Simulation summary

Calculations on Zr2PdSb3 (P-4m2) (+3% biaxial strain in the (001) plane) with MS-B86bl yield an atomic volume of 22.9 Å3/atom.

With PBEsol, we obtain for Ti$_{8}$PbGe$_{3}$ (Imm2) (under 5 GPa pressure) an atomic volume of 15.5 Å3/atom.

With PBEsol, we obtain for Cs2Mg3Zr2S8 (P-1) an atomic volume of 27.0 Å3/atom.

Calculations on CsO (Cmce) (uniaxially strained by +2.25% along [010]) with r2SCAN yield an atomic volume of 26.5 Å3/atom. When unstrained CsO (Immm) is measured, the volume is 26.11 Å³/atom (diffraction).

Calculations on HfMo (Fd$\bar{3}$m) with PET-OMAD-S (machine-learned potential) yield an atomic volume of 17.6 Å3/atom.

With PBEsol, we obtain for TaPt (P4/mmm) an atomic volume of 15.9 Å3/atom.

With PBEsol, we obtain for TiAl$_{2}$Si$_{2}$ (P$\bar{3}$m1) an atomic volume of 16.6 Å3/atom.

With HSE12, we obtain for Ni (Pm$\bar{3}$n) (remark: doubtful) an atomic volume of 11.6 Å3/atom. Measurements on Ni (Fm-3m) find a volume of 10.94 Å³/atom (293 K, diffraction).

Calculations on NiC$_{2}$N$_{2}$S$_{2}$ (C2/m) with r2SCAN+rVV10 yield an atomic volume of 15.6 Å3/atom. In experiments on it, the volume is 15.96 Å³/atom (2 K, diffraction).

With PBEsol, we obtain for rhombohedral KNbO3 (R3m) (-2% biaxial strain in the (0001) plane) an atomic volume of 12.5 Å3/atom. Experiment gives unstrained KNbO3 (P4mm) a volume of 12.98 Å³/atom (diffraction).

Calculations on BGaAl$_{3}$As$_{5}$ (Imm2) with r2SCAN+rVV10 yield an atomic volume of 20.8 Å3/atom.

With PET-OMat-S (machine-learned potential), we obtain for Ta$_{2}$Rh$_{3}$Au (Pm) an atomic volume of 15.9 Å3/atom.

With r2SCAN, we obtain for Sr$_{6}$SeTe$_{5}$ (C2/m) an atomic volume of 36.5 Å3/atom.

With MACE-MPA-0 (machine-learned potential), we obtain for TiAu$_{2}$ (I4/mmm) an atomic volume of 17.2 Å3/atom. In the lab, it shows a volume of 16.74 Å³/atom (diffraction).

Calculations on BaPdAlSi2 (I4mm) with rev-vdW-DF2 yield an atomic volume of 21.0 Å3/atom.

With r2SCAN, we obtain for CuZn$_{3}$Te$_{4}$ (P$\bar{4}$3m) an atomic volume of 27.6 Å3/atom.

Calculations on Cu3Te2 (P4mm) with AM05 yield an atomic volume of 18.9 Å3/atom.

With PBEsol, we obtain for K$_{2}$InBr$_{5}$ (C2) an atomic volume of 39.1 Å3/atom.

With PBEsol, we obtain for Ir$_{2}$Cu$_{5}$ (C2/m) an atomic volume of 12.3 Å3/atom.

With HSE06, we obtain for Sc$_{2}$AgGa$_{3}$ (Pmm2) (under 8 GPa pressure) an atomic volume of 16.8 Å3/atom.

With MACE-MPA-0 (machine-learned potential), we obtain for Ti3CuZn2 (P4/mmm) an atomic volume of 15.3 Å3/atom.

Calculations on ordered Zr$_{0.25}$Ti$_{0.75}$Si (Cm) (uniaxially strained by -2% along [100]) with PBEsol yield an atomic volume of 15.1 Å3/atom.

With PET-MAD-S 1.6 (machine-learned potential), we obtain for Al$_{4}$CO$_{4}$ (Cmc2$_{1}$) (uniaxially strained by -2% along [010]) an atomic volume of 12.2 Å3/atom. Experimentally, unstrained Al4CO4 (Cmc21) has a volume of 12.46 Å³/atom (diffraction).

With SOGGA, we obtain for Pb$_{2}$Sb$_{2}$O$_{7}$ (C2/m) an atomic volume of 18.3 Å3/atom. In experiments on Pb2Sb2O7 (Fd-3m), the volume is 12.78 Å³/atom (diffraction).